Simulation summary

HISS run on ZnAg2F5(001) surface [Cmcm], 10.6 Å film finished: theoretical band gap = 0.00 eV
DFT (r2SCAN) run on Al3NiPtRh [P4mm], neutral missing nickel atom (V_Ni), 24-atom cell, from the pure elements (remark: doubtful) finished: formation enthalpy = 1.12 eV
DFT-PBEsol run on Co7Hf4Ge3Si3 [R3m], neutral missing cobalt atom (V_Co) (6-fold site), 34-atom cell finished: density of electronic states g(E) within roughly 0.4 eV on either side of the Fermi level = 0.491 states/eV per atom
DFT (r2SCAN) run on Cu2Al2STe3 [C2] finished: ΔHf = -0.53 eV/atom
DFT (r2SCAN) run on Ti3CAs [Cmcm] finished: V/N = 13.7 Å³/atom
DFT (r2SCAN) run on Fe4ZrP2 [P4_2/mnm] finished: density of electronic states g(E) within roughly 0.4 eV on either side of the Fermi level = 0.587 states/eV per atom, degree of spin polarisation around EF = -35.86 %, maximum site-projected spin moment = 2.504 Bohr magnetons
PBEsol+SOC run on erbium [P6_3/mmc] finished: total magnetic moment per atom = 2.19 μB/atom; vs measured: saturation moment per atom = 9.1 μB (low-temperature saturation magnetization)
hybrid DFT (HSE06) run on MnCs2Cl6(110) surface [Fm-3m], 7.2 Å film finished: E_surf = 0.09 J m⁻²
DFT (r2SCAN) run on AlGaCu2O4 [P-3m1], silicon replacing gallium (Si_Ga), 1 in 4 finished: lattice parameter along the a axis = 2.882 Å, c = 11.50 Å, average bond length at the dopant site (6 nearest neighbors) = 1.817 Å, relative change in volume per atom = -0.942 %
PET-OMat-S (machine-learned potential) run on GaPt2Zr2 [C2/c] finished: V/N = 18.2 Å³/atom
MS0 run on Ga3RhSc4 [P4/mmm] finished: density of electronic states g(E) within roughly 0.2 eV on either side of the Fermi level = 0.497 states/eV per atom
hybrid DFT (HSE06) run on Mo2SSe2Te, sheet (remark: doubtful) finished: conduction band minimum below the vacuum level = 3.48 eV